Calculated properties

PBEsol run on ZrSe2, 2D sheet, uniaxial Δa/a_0 = +2.4% at fixed transverse dimensions, with a the shortest lattice vector finished: ionization energy = 5.6 eV
PBE+D3(BJ) run on 3C-GaP, applied [110]–[001] shear of +3% finished: calculated VBM–CBM gap = 1.4 eV; vs expt.: GaP (F-43m): band gap 2.3 eV (p-type)
SevenNet-0 (machine-learned potential) run on TaWCo6 (P4/mmm), -1.2% biaxial strain in the (001) plane finished: volume = 12 Å^3/atom
PET-MAD-S 1.6 (machine-learned potential) run on HfMoN2 (#164), under biaxial strain of +1% in the (11-20) plane finished: volume = 11 Å^3/atom
PBE run on NbPtSSe3 (P3m1) finished: near-Fermi-level density of states (DOS, window half-width ≈ 0.2 eV) = 0.479 states/eV per atom
r2SCAN run on CuSnO2 (I4mm) finished: near-Fermi-level density of states (DOS, window half-width ≈ 0.2 eV) = 0.454 states/eV per atom, Fermi velocity averaged over the Fermi surface = 2.433 10⁵ m/s, degree of spin polarisation around E_F = -69.14 %
HSE06 run on SnS2, 2D sheet finished: E_vac − E_CBM = 5.0 eV
PET-OMat-S (machine-learned potential) run on Al3PAsSb (#156) finished: K_0 = 63 GPa
LDA+U run on HfVO4 (#166) finished: near-Fermi-level density of states (DOS, window half-width ≈ 0.2 eV) = 0.441 states/eV per atom, degree of spin polarisation around E_F = 99.72 %, largest atomic spin magnetic moment = 1.183 μ_B
PBEsol run on TaC (F-43m) finished: near-Fermi-level density of states (DOS, window half-width ≈ 0.2 eV) = 0.358 states/eV per atom, Fermi velocity averaged over the Fermi surface = 6.982 10⁵ m/s, Voigt–Reuss–Hill shear modulus = 82.38 GPa, modulus of elasticity (Hill average) = 221.5 GPa, elastic constant C11 = 337.7 GPa, elastic constant C12 = 187.4 GPa; vs expt.: TaC (Fm-3m): shear modulus 216 GPa (room-temperature experiment of Brown et al. 1966), Young's modulus 579 GPa
PBE run on Li2HfWO6 (#5), +1.6% strain applied along the [001] axis finished: unit cell dimension a = 5.125 Å, b = 9.788 Å, lattice constant c = 5.212 Å, mass per unit volume = 6.114 g/cm3, avg. NN distance r_NN = 1.980 Å, distance from oxygen to the closest atom in its first coordination shell = 1.917 Å
r2SCAN+rVV10 run on Ge2SbGaTe5 (#156) finished: near-Fermi-level density of states (DOS, window half-width ≈ 0.2 eV) = 0.250 states/eV per atom
LDA (VWN) run on SnGeS2 (#31) finished: calculated lowest direct band-gap energy E_dir = 1.174 eV
PBEsol run on Al4P3As (#38), +1.2% strain applied along the [010] axis (remark: without LO-TO splitting) finished: highest-frequency Γ mode without LO–TO splitting = 423 cm-1
LDA run on Ag2InAlO4 (#2), P-1 configuration finished: volume = 12 Å^3/atom
r2SCAN run on BaZrO3 (#140), -1.5% strain applied along the [001] axis finished: electron effective mass = 0.51 m_e